Compound & Space group & System & Functional & Result & measured \\
\hline
CaCo2 & P63/mmc & - & DFT (PBE) & largest site-resolved magnetic moment 1.51 Bohr magnetons; magnetisation μ_0M 0.63 T; absolute spin polarisation at the Fermi level 68 %; min(E_non-FM) − E_FM 52 meV per magnetic atom & - \\
CsSnS3 & P-1 & - & r²SCAN+rVV10 & mean atomic volume 30 Å^3/atom & - \\
Ce3PbB & Pm-3m & - & DFT (r2SCAN) & volumetric mass density 7.68 g/cm^3; E_hull (compound itself excluded from the hull) 136 meV/atom; atomization energy per atom 4.56 eV atom⁻¹; total DOS at the Fermi energy 1.23 per eV per atom & - \\
CaZn2P2 & P-3m1 & - & hybrid DFT (HSE06) & theoretical smallest direct band-gap energy E_g,dir 1.88 eV; volumetric mass density 4.01 g/cm^3; E_hull (compound itself excluded from the hull) -108 meV/atom & - \\
Sr2BrClF2 & Pmma & - & DFT (PBE) & theoretical E_gap 5.4 eV & - \\
K3Au3Bi2 & Pmmn & - & r²SCAN+rVV10 & net spin moment 0.0 μB per atom & - \\
AlO2H & R-3m & - & DFT (PBE) & net spin moment 0.0 μB per atom & - \\
Sc2TeCl4 & C2/c & no spin & r²SCAN+U+rVV10 & E_f -2.1 eV atom⁻¹ & - \\
RbNaCr2O4 & R-3m & - & hybrid DFT (HSE06) & band gap narrowing due to parallel spin alignment (HSE06) 0.63 eV; HSE06 energy gap of the FM spin configuration 3.81 eV & - \\
TiW3Ni2B4 & Pmm2 & - & DFT (r2SCAN) & volumetric mass density 12.35 g/cm^3; E_hull (compound itself excluded from the hull) 11 meV/atom; atomization energy per atom 6.84 eV atom⁻¹; total DOS at the Fermi energy 0.31 per eV per atom & - \\
lithium manganese dioxide & C2/c & - & r²SCAN+U & net spin moment 0.0 μB per atom & - \\
K2Hg2NiSe4 & C2/m & - & hybrid DFT (HSE06) & theoretical smallest direct band-gap energy E_g,dir 2.07 eV & - \\
CdIn2Cl4 & I4/mmm & - & r²SCAN+rVV10 & mean atomic volume 29 Å^3/atom & - \\
AgPS3 & C2/m & - & r²SCANh & theoretical E_gap 2.3 eV & - \\
SrTa2O6 & P-31m & - & DFT (r2SCAN) & net spin moment 0.0 μB per atom & - \\
Fe13Pt3 & Pm-3m & - & DFT (r2SCAN) & volumetric mass density 10.74 g/cm^3; E_hull (compound itself excluded from the hull) 9 meV/atom; atomization energy per atom 5.02 eV atom⁻¹; total DOS at the Fermi energy 0.46 per eV per atom & - \\
CsFe2As2 & I4/mmm & - & hybrid DFT (HSE06) & theoretical E_gap 0.0 eV & band gap 0 eV (122-type iron pnictide, metallic, no gap) \\
antimony sesquioxide & Pnma & - & DFT (r2SCAN) & mean atomic volume 18 Å^3/atom & Sb2O3 (Fd-3m): volume 17.34 Å³/atom (diffraction) \\
ordered Cs2.5K0.5Au2 & I4/m & - & DFT (PBE) & E_f -0.2 eV atom⁻¹ & - \\
Li3NiMn2O6 & C2 & - & r²SCAN+U & volumetric mass density 4.50 g/cm^3; E_hull (compound itself excluded from the hull) 24 meV/atom & - \\
Tl3OI & Pnma & - & r²SCAN+rVV10 & volumetric mass density 8.80 g/cm^3; E_hull (compound itself excluded from the hull) 85 meV/atom; atomization energy per atom 2.89 eV atom⁻¹ & - \\
(Se3S5)(Br2)2 & Cm & - & r²SCAN+D4 & theoretical E_gap 2.1 eV & - \\
Sr2Zn2SnN4 & R-3m & - & r²SCAN+rVV10 & G-modulus 81 GPa; Young's modulus E 204 GPa & - \\
cotunnite-type magnesium dihydride & - & - & DFT (r2SCAN) & volumetric mass density 1.79 g/cm^3; E_hull (compound itself excluded from the hull) 95 meV/atom; atomization energy per atom 2.30 eV atom⁻¹ & MgH2 (P42/mnm): density 1.45 g/cm³, cohesive energy 658.3 kJ/mol (enthalpy of atomisation at 298 K) \\